With r2SCAN0, we obtain for spinel MnCr2S4 in Fd-3m, no. 227 a V/N of 19 Å3/atom. In the lab, it shows a volume of 18.45 Å³/atom (diffraction). With DFT (PBE), we obtain for Ag2GeS3 in Cmc21, no. 36 a cell parameter a of 11.970 Å, a b-axis lattice constant of 7.046 Å and a unit cell dimension c of 6.542 Å. When Ag2GeS3 (Cmc21) is measured, a = 11.788, b = 7.075, c = 6.343 Å (300 K, synchrotron powder XRD, on the paper's own axes). With HSE06 hybrid DFT, we obtain for β-AgI a cell parameter a of 4.684 Å and a unit cell dimension c of 7.644 Å. Measurements on AgI (P63mc) find a = 4.59, c = 7.53 Å (wurtzite, X-ray diffraction). Calculations on BaTm2CuO5 in Pnma, no. 62 with PBE+D3 yield a cell parameter a of 12.019 Å, a b-axis lattice constant of 5.601 Å and a unit cell dimension c of 7.060 Å. Experimentally, it has a = 12.095, b = 5.6, c = 7.06 Å (diffraction, on the paper's own axes). Calculations on α-TeO2 with r2SCAN meta-GGA yield a heat of formation of -1.1 eV per atom. Experimentally, TeO2 (P41212) has a formation enthalpy of -322.6 kJ/mol (298 K). With RPA, we obtain for C14 ScMn2 in P63/mmc (on the r2SCAN structure) a cohesion energy of 3.05 eV per atom. With r2SCAN0, we obtain for ZnB12O14(OH)10 in P21/c, no. 14 a cell parameter a of 11.493 Å, a b-axis lattice constant of 8.538 Å, a unit cell dimension c of 8.624 Å and an interaxial angle β of 102.48 degrees. Calculations on Re3B in Cmcm, no. 63 with HSEsol yield a heat of formation of -0.3 eV per atom. Calculations on α-LiIO3 with BLYP yield a heat of formation of -0.9 eV per atom. As measured, it has a formation enthalpy of -120.31 kcal/mol (298 K). With r2SCAN+rVV10, we obtain for beta-GaS in P63/mmc, no. 194 an elastic modulus C33 of 36.9 GPa, an elastic modulus C44 of 9.9 GPa and an elastic modulus C66 of 45.5 GPa. When GaS (P63/mmc) is measured, the C33 is 38 GPa (Brillouin scattering by Polian et al.), the C44 is 8 GPa (295 K, ultrasound) and the C66 is 44.3 GPa (Brillouin scattering by Polian et al.). Calculations on BaMnF4 in Cmc21 with r2SCAN+rVV10 yield an incompressibility of 58 GPa. Calculations on SnP2S6 in R3, no. 146 with DFT (PBE) yield a V/N of 27 Å3/atom. Calculations on pyrochlore Yb2Ti2O7 with BLYP yield a V/N of 12 Å3/atom. Measurements on it find a volume of 11.48 Å³/atom (293 K, diffraction). With r2SCAN+D3, we obtain for magnesite (MgCO3) in R-3c, no. 167 an ε(0) of 6. As measured, MgCO3 (R-3c) has a static permittivity of 8.1 (298 K). With DD-r2SCANH with spin-orbit coupling, we obtain for Cs2NaBiCl6 in Fm-3m (on the r2SCAN+rVV10 structure) a calculated energy gap of 5.2 eV. Experiment gives it an optical gap of 3.1 eV (powder, diffuse reflectance). With r2SCAN+rVV10, we obtain for NaCl-type YS a V/N of 21 Å3/atom. In experiments on YS (Fm-3m), the volume is 20.65 Å³/atom (diffraction). Calculations on Pd2Si in P-62m with revTPSS yield a magnetic moment of 0.0 μB per atom. With r2SCAN+D3, we obtain for tetragonal ZrO2 a cell parameter a of 3.593 Å and a unit cell dimension c of 5.202 Å. Measurements on it find a = 5.11 Å (tetragonal, face-centred fluorite-type cell). Calculations on C14 HfMn2 in P63/mmc with revPBE+D3 yield a V/N of 14 Å3/atom. Experiment gives it a volume of 14.79 Å³/atom (diffraction). With MS2, we obtain for HfAu in P4/nmm, no. 129 a heat of formation of -0.6 eV per atom. With r2SCAN meta-GGA, we obtain for NaBO2 in R-3c, no. 167 a V/N of 11 Å3/atom. Experiment gives NaBO2 (R-3c) a volume of 11.08 Å³/atom (diffraction). Calculations on shandite-type Co3Sn2S2 with PBE+U yield a longitudinal elastic wave velocity of 4.02 km s⁻¹, a shear-wave speed of 2.15 km s⁻¹ and a characteristic Debye temperature Θ of 272 K. Calculations on MoI2 in Cmce, no. 64 with HSE06+D3 yield a calculated direct gap Eg^dir of 2.53 eV. With SCAN, we obtain for anglesite (PbSO4) in Pnma, no. 62 a cell parameter a of 8.397 Å, a b-axis lattice constant of 5.400 Å and a unit cell dimension c of 6.945 Å. In the lab, it shows a = 8.48 Å (synchrotron powder XRD, on the paper's own axes).